DFT results

Formula & Space group & Theory & Result & experimental value \\
\hline
LaIn₃ & Pm3̄m, cubic & BEEF-vdW & E_f -0.47 eV per atom & formation enthalpy = -49.94 kcal/mol (AuCu3 type, 298 K, DTA) \\
HgIn₂Se₄ & I4̄, tetragonal & optB88-vdW & calculated band gap 0.44 eV & band gap = 1.58 eV (experimental column of Table 2) \\
LaTe3 & Cmcm & r2SCAN meta-GGA & atomization energy per atom 3.92 eV per atom & - \\
BaEu₂ZnO₅ & Pnma, orthorhombic & r²SCAN0 & E_f -2.80 eV per atom & - \\
L21 Ni₂ZrAl & - & optB86b-vdW & site-resolved spin magnetic moment of Ni 0.00 μB & - \\
ScCu₂ & I4/mmm, tetragonal & BEEF-vdW & cell length a 3.332 angstrom; lattice parameter c 8.411 angstrom & - \\
CsPbI₂Br & Pnma, orthorhombic & rVV10 & cell length a 9.150 angstrom; b 11.714 angstrom; lattice parameter c 8.432 angstrom & - \\
Zn₂Mo₃O₈ & P6₃mc, hexagonal & PBE0 & calculated band gap 3.76 eV & band gap = 1.75 eV (polar hexagonal A2Mo3O8 (kamiokite type), single crystal, optical transmittance) \\